Calculated properties

[DFT (r2SCAN)] monoclinic AlFe3Mn4 (Cm): volume = 13.2 Å³/atom
[DFT (r2SCAN)] tetragonal Nb4O5 (P42/nmc): volume = 11.9 Å³/atom [expt.: volume 11.83 Å³/atom (diffraction)]
[DFT (r2SCAN)] LiIrGa (P63/mmc): volume = 12.8 Å³/atom
[DFT (r2SCAN)] Ga2TeS2 (Cc): volume = 25.1 Å³/atom
[DFT (r2SCAN)] hexagonal Al6Ta18C12O (P-62m), NSP calculation: volume = 13.0 Å³/atom
[hybrid DFT (HSE06)] Ge4Se3S (Pm): volume = 23.5 Å³/atom
[r2SCAN+rVV10] monoclinic SnCdCu2TeSe3 (Cm): volume = 25.5 Å³/atom
[DFT-PBEsol] orthorhombic AlCo2Y2 (Immm): volume = 17.8 Å³/atom
[HSEsol] tetragonal Sn7Mg8BAs16 (I-4): volume = 25.8 Å³/atom
[DFT (r2SCAN)] cubic InNbNi2 (Fm-3m): volume = 14.5 Å³/atom
[r2SCAN+rVV10] tetragonal Y2SrO2 (I4/mmm): volume = 27.6 Å³/atom
[DFT (r2SCAN)] tetragonal HfSe (P4/nmm): volume = 20.3 Å³/atom
[DFT (r2SCAN)] trigonal Cr18V18Ge18C17 (P-3m1), NSP calculation: volume = 11.4 Å³/atom
[r2SCAN+rVV10] orthorhombic BiNiHf (Pmma): volume = 21.8 Å³/atom
[DFT (r2SCAN)] ZrTa (Fd-3m), no spin: volume = 21.1 Å³/atom
[DFT (r2SCAN)] SrIr4Ge5As (I222), no spin: volume = 18.2 Å³/atom